Task: estimate the r2SCAN result for vanadyl molybdate (VMoO₅) (P4/n) ((001)-plane biaxial strain: -2.4%).
Answer: max. atomic spin moment ms 0.936 Bohr magnetons
When unstrained VMoO5 (P4/n) is measured, the ordered moment is 0.41 μB (for V, 2 K, neutron powder diffraction).

Q: What does MACE-MPA-0 (machine-learned potential) give for InCo₃BiS₂ (R3̄m)?
A: The lowest Γ-point phonon frequency excluding acoustic modes (imaginary reported as negative) is 68.31 cm-1.

Q: What does BKS (force field) give for stishovite (silicon(IV) oxide) (P4₂/mnm)?
A: The total energy with respect to the P6322 structure is -133.9 meV atom⁻¹.

Q: What does PBEsol give for BaTaTe3 (P63/mmc) (at 3 GPa)?
A: The ΔV/V is -5.609 %.

Q: What does PBE give for TiNb₂CN₂ (I4mm) (applied [001]–[100] shear of +6.75%)?
A: The calculated bandgap is 0.00 eV.

Q: What does PBE0 give for ScAl₃O₆ (R3)?
A: The calculated bandgap is 7.29 eV.

Task: estimate the PBE+D3(BJ) result for Hf₃V₂S₂Se₈ (P3m1).
Answer: electronic DOS in a window of about ±0.4 eV centered on the Fermi energy 0.400 states/eV per atom, spin polarisation near the Fermi level 62.29 % and max. atomic spin moment ms 1.217 Bohr magnetons

Task: estimate the LDA result for Cr₂OSI₂ (Pmm2) (external pressure of 2 GPa).
Answer: volume 20.7 Å^3/atom

Task: estimate the LDA result for CoNi₃ (P6₃/mmc) (remark: doubtful: it includes the strain energy of another functional's geometry).
Answer: total energy with respect to the R3̄m structure 26.97 meV atom⁻¹

Q: What does PBEsol give for GeSi2O6 (C222) (+1.6% biaxial strain in the (010) plane)?
A: The conduction-band effective mass is 0.54 m_e.

Task: estimate the PBE+D3(BJ) result for HfPtS₄ (P2/m) ((100)-plane biaxial strain: +2.4%) (remark: doubtful).
Answer: orientationally averaged electronic relative permittivity εr,∞ 12.38 and directionally averaged long-wavelength refractive index 3.519

Q: What does r2SCAN give for a two-dimensional crystal of PbBi₂Se₄ (in-plane uniaxial ε = +1%, ⊥ shortest lattice translation)?
A: The electron affinity (EA) is 5.04 eV.

Task: estimate the r2SCAN result for a two-dimensional crystal of SnMgO₂ (uniaxially strained by +3% along a shortest lattice vector, transverse dimensions unchanged).
Answer: energy relative to the unstrained structure 6.060 meV atom⁻¹ and uniaxial stress as force per unit width (positive for tension) 1.819 N/m

Q: What does HSEsol give for BiTeF (P6₃mc)?
A: The calculated lowest direct bandgap is 1.878 eV.

Task: estimate the PBE result for PdCo (P3̄m1).
Answer: crystal density 10.31 g/cm^3, mean nearest-neighbour distance 2.528 Å, lattice constant a 2.684 Å, lattice constant c 8.543 Å and average distance from the Co site to its 12 nearest neighbors 2.606 Å

Q: What does PBE give for ordered CdS₀.₅Se₀.₅ (C2/m)?
A: The min. Cd–1NN distance is 2.680 Å and the maximum distance from Cd to its first-shell neighbors is 3.036 Å.

Task: estimate the PBE result for SrBaTi2O6 (Fm-3m).
Answer: calculated bandgap 1.78 eV
Measurements on Ba0.5Sr0.5TiO3 (alloy, Pm-3m) find an optical gap of 3.96 eV (film).

Task: estimate the PBE0 result for ordered InP₀.₅Sb₀.₅ (P4̄m2) (applied [100]–[001] shear of +1.2%).
Answer: calculated bandgap 0.93 eV

Task: estimate the LDA result for TaNb₂C₃ (Immm) ((001)-plane biaxial strain: -2%).
Answer: electronic DOS in a window of about ±0.2 eV centered on the Fermi energy 0.319 states/eV per atom, energy relative to the unstrained structure 19.70 meV atom⁻¹ and mean biaxial stress (tension positive) -14.98 GPa

Q: What does PBE give for La₂NiGe₃ (P6/mmm)?
A: The magnetization M is 0.00 μB per atom.

Task: estimate the HSE06 result for KNaGa₂Te₄ (I422) (+2% [110] uniaxial strain, lateral dimensions fixed).
Answer: calculated lowest direct bandgap 1.359 eV

Task: estimate the PET-MAD-S 1.6 (machine-learned potential) result for Ta₃WNbC₅ (Imm2) (remark: without LO-TO splitting).
Answer: maximum zone-center phonon frequency (no LO-TO splitting) 608 cm-1

Task: estimate the PBEsol result for a two-dimensional crystal of B₂PN (under an in-plane biaxial strain of -3%).
Answer: energy relative to the unstrained structure 53.73 meV atom⁻¹ and mean in-plane stress (σxx + σyy)/2 (negative in compression) -8.609 N/m

Q: What does LDA give for InBNAs (Pmm2)?
A: The electronic DOS in a window of about ±0.2 eV centered on the Fermi energy is 0.286 states/eV per atom and the mean Fermi speed is 6.416 10⁵ m/s.

Q: What does HSEsol give for lithium niobite (LiNbO₂) (P6₃/mmc) (-3.6% strain applied along the [0001] axis)?
A: The calculated bandgap is 2.34 eV.

Q: What does SCAN give for α-tungsten monoboride (I4₁/amd) ((001)-plane biaxial strain: -0.8%)?
A: The calculated bandgap is 0.00 eV.
When unstrained WB (I41/amd) is measured, the band gap is 0 eV (a metal, no gap).

Q: What does PBEsol give for 15R-zinc monosulfide (R3m)?
A: The volume is 19.2 Å^3/atom.
As measured, it has a volume of 19.85 Å³/atom (15-layer polytype, diffraction).

Q: What does PBE give for a sheet of HfZrSe4 (+2.4% biaxial strain in its plane)?
A: The electron affinity (EA) is 5.01 eV.

Task: estimate the LDA result for PbAl₂SnO₆ (P3̄m1).
Answer: calculated bandgap 0.00 eV

Q: What does PBEsol give for MoSiC₂ (P4̄m2) ((001)-plane biaxial strain: +3%)?
A: The volume is 11.9 Å^3/atom.

Task: estimate the GFN1-xTB (tight binding) result for ordered Sn₀.₂Si₀.₈C (P3m1) (+2% strain applied along the [11̄00] axis).
Answer: volume 11.8 Å^3/atom

Task: estimate the WC result for rock-salt InN (Fm-3m) (+1.5% shear strain between [110] and [001]).
Answer: density of states at the Fermi energy 0.005 states/eV per atom